## YGaF6 (Fm-3m)
DFT-PBEsol results
average volume per atom: 16.6 Å^3/atom

## GaAl3N2As2 (P3m1)
DFT-HSE06 results
frequency of the lowest Γ-point optical mode (negative values denote imaginary frequencies): 59.75 cm^-1

## Na2PbZnF6 (Fm-3m)
PET-MAD-S 1.6+D3(BJ) (machine-learned potential) results
average volume per atom: 16.4 Å^3/atom

## Hf2AlSi2 (Immm)
DFT-PBEsol results
mean density of states in a window of roughly ±0.2 eV centred on EF: 0.400 states/eV per atom
polycrystalline shear modulus in the Voigt-Reuss-Hill approximation: 86.58 GPa
E_VRH: 217.1 GPa
Poisson's ratio from the Hill-averaged bulk and shear moduli: 0.254
longitudinal acoustic velocity (polycrystalline average): 5.427 km/s
speed of sound (shear waves, polycrystal): 3.117 km/s

## AuCuSc2Te4 (I-42m)
DFT-PBEsol results
calculated VBM–CBM gap: 0.67 eV

## GaAl3N2P2 (P3m1)
DFT (LDA) results
remark: without LO-TO splitting
ω_max(Γ): 699 cm^-1

## Ir2CuAl (Fm-3m)
WC results
remark: doubtful: it includes the strain energy of another functional's geometry
enthalpy of formation: -0.33 eV/atom

## CdHe2HfF6 (Fm-3m), on the lattice of CdHe2TiF6
DSH results
calculated smallest direct gap: 13.67 eV

## SnPb3C2Ge2 (Pmm2), +1.6% biaxial strain in the (001) plane
DFT (LDA) results
mean density of states in a window of roughly ±0.2 eV centred on EF: 0.269 states/eV per atom

## tetragonal scheelite BiVO4, -2% biaxial strain in the (001) plane
DFT-r2SCAN results
remark: without LO-TO splitting
ω_max(Γ): 840 cm^-1
experiment: unstrained BiVO4 (C2/c): highest zone-centre phonon = 831 cm⁻¹ (295 K, Raman scattering)

## WMo2C3 (Amm2)
DFT-r2SCAN results
enthalpy of formation: -0.22 eV/atom

## Ti4PAsBiSb (P2/m)
MACE-MPA-0 (machine-learned potential) results
bulk modulus: 91 GPa

## YGaO2S (P4mm)
DFT-HSE06 results
calculated VBM–CBM gap: 3.26 eV

## CaCdMgSi2 (I-4m2)
DFT-PBEsol results
bulk modulus: 61 GPa

## Sc2SeI4 (I4/mmm)
optB88-vdW results
enthalpy of formation: -0.52 eV/atom

## LaCuS2 (P-42_1m)
DFT-r2SCAN results
calculated VBM–CBM gap: 1.34 eV